Computed values

formula & space group & case & functional & result & experiment \\
\hline
hexagonal CaMg₉Co₂ & P6/mmm & - & PBEsol & lattice constant a 8.785 angstrom; c lattice constant 3.955 angstrom; D_calc 2.367 g cm⁻³; mean nearest-neighbour (NN) spacing 2.716 angstrom; shortest Mg nearest-neighbour distance 2.536 angstrom; longest Mg bond length in the first coordination shell 3.256 angstrom & - \\
stishovite (SiO2) & P42/mnm & +0.75% shear strain between [110] and [001] & GW (G0W0 from PBE) & calculated electronic band gap 7.86 eV & unstrained SiO2 (P42/mnm): optical gap = 8.75 eV (single crystal, 290 K, optical absorption threshold) \\
Sn3Ge3Si6N16 & P1 & -0.75% biaxial strain in the (010) plane & HSE06@PBE & calculated electronic band gap 4.10 eV & - \\
rhombohedral TiPS₃ & R3̄ & +1% (0001) biaxial strain & PBE+D3(BJ) & ε_⊥ (normal to the (0001) plane) -0.876 % & - \\
hexagonal HfCo₆Ge₃Si₃ & P6̄m2 & - & MACE-MPA-0 (machine-learned potential) & lowest optical phonon frequency at Γ (imaginary shown as negative) -93.02 cm⁻¹ & - \\
orthorhombic CsAsI₄ & Cmmm & - & PBEsol & volume per atom 48.3 A^3/atom & - \\
CsLaHf2O6 & P4/mmm & - & HSE06@PBE & calculated electronic band gap 4.97 eV & - \\
ThSb2 & P4/nmm & - & LDA & density of electronic states g(E) within roughly 0.2 eV on either side of the Fermi level 0.425 states/eV per atom & - \\
monoclinic Mg₂Zn₃O₅ & Cm & -0.5% (001) biaxial strain & PBE & effective mass of electrons 0.24 m_e & - \\
Ba2TiSnO6 & P4/mmm & - & PBE0 & calculated electronic band gap 4.81 eV & - \\
orthorhombic InAlAsSb & Pmm2 & - & PET-MAD-S 1.6 (machine-learned potential) & volume per atom 28.7 A^3/atom & - \\
tetragonal Sr₂HfTiO₆ & P4/mmm & uniaxial strain ∥ [110]: +1% & PET-MAD-S 1.6 (machine-learned potential) & volume per atom 13.0 A^3/atom & - \\